| Formula | Symmetry | Case | Functional | Remark | Result | experimental value |
|---|---|---|---|---|---|---|
| hexagonal Cu-Ga-Sn compound Cu6GaSn | #187 | Hg_Ga, 1-in-6 replacement | PBEsol | - | substitution energy 0.58 eV | - |
| 2H-WS2 | - | atomically thin sheet, N = 5 layers | HSE06@PBE | - | electron affinity 3.74 eV | WS2 (R3m): electron affinity 3.62 eV (film, 1 layer, inverse photoemission with UPS) |
| monoclinic BaGaGeH | #8 | V_H⁰, +4.5% biaxial strain in the (11-20) plane, 32-atom supercell | PBE | - | mean outward shift of the defect site's first shell of neighbours -0.049 Å; largest shift of a host atom 0.060 Å | - |
| rhombohedral InGaSSe | #160 | - | PBE+D3(BJ) | without LO-TO splitting | highest zone-center phonon 295 cm⁻¹ | - |